First-principles data

Q: What does LAK give for rocksalt YbS in Fm-3m?
A: The enthalpy of formation is -2.37 eV per atom.
Experiment gives it a formation enthalpy of -97.9 kcal/mol (298 K).

Q: What does PET-OMATPES (a learned potential that was trained on r²SCAN), at its own relaxed structure and not DFT's give for orpiment (As2S3) in P21/c?
A: The enthalpy of formation is -0.15 eV per atom.
Experiment gives it a formation enthalpy of -85.8 kJ/mol (α, orpiment, 298.15 K).

Task: estimate the optB86b-vdW result for Pb4Ga4GeS12 in P-421c.
Answer: enthalpy of formation -0.64 eV per atom

Task: estimate the MACE-MPA-0 (a learned potential that was trained on PBE), at its own relaxed structure and not DFT's result for B2 FeAl.
Answer: enthalpy of formation -0.32 eV per atom
Experiment gives FeAl (Pm-3m) a formation enthalpy of -50 kJ/mol (thermochemical measurement).

Q: What does rVV10 give for LiSrAlF6 in P-31c?
A: The enthalpy of formation is -3.73 eV per atom.

Task: estimate the rVV10 result for orthorhombic BaFe2Se3 (barium iron selenide) in Pnma.
Answer: enthalpy of formation -0.82 eV per atom

Task: estimate the r²SCAN0 result for sylvite (KCl).
Answer: enthalpy of formation -2.26 eV per atom
When it is measured, the formation enthalpy is -435.9 kJ/mol (sylvite, 298 K).

Q: What does r²SCAN0 give for orthorhombic Cu2CdGeS4?
A: The enthalpy of formation is -0.62 eV per atom.

Task: estimate the rVV10 result for beta-BeI2.
Answer: enthalpy of formation -0.52 eV per atom
Experimentally, BeI2 (phase not stated) has a formation enthalpy of -188.7 kJ/mol (298 K).

Q: What does revPBE+D3 give for defect chalcopyrite CdIn2Te4 in I-4?
A: The enthalpy of formation is -0.28 eV per atom.

Q: What does r2SCAN give for spinel Sn3N4 in Fd-3m?
A: The enthalpy of formation is 0.09 eV per atom.

Q: What does r²SCAN-L give for α-P4S3?
A: The enthalpy of formation is -0.16 eV per atom.
In experiments on it, the formation enthalpy is -155 kJ/mol, or -0.229 eV/atom (298 K, relative to red phosphorus).

Q: What does SCAN give for Zr5Ge3 in P63/mcm?
A: The enthalpy of formation is -0.90 eV per atom.

Q: What does revPBE+D3 give for lawrencite (FeCl2) in R-3m (remark: D3 may have made this false)?
A: The enthalpy of formation is -0.92 eV per atom.
In experiments on it, the formation enthalpy is -341.79 kJ/mol (298.15 K).

Q: What does r2SCAN give for orthorhombic Li2GeO3 in Cmc21?
A: The enthalpy of formation is -2.12 eV per atom.

Task: estimate the PBE+D3 result for alpha-GaF3.
Answer: enthalpy of formation -2.61 eV per atom
Measurements on it find a formation enthalpy of -278 kcal/mol (single crystal, 298 K).